Crystal; Case; Theory; Computed widest gap near the Fermi level [eV]; Computed gap between filled and empty levels [eV]; measured
tetragonal YNbO4; Re replacing Nb (ReNb), substitution level 1/8; DFT (r2SCAN); 2.126; 1.350; undoped YNbO4 (monoclinic fergusonite, C2/c): band gap = 4.55 eV (powder, UV-vis diffuse reflectance)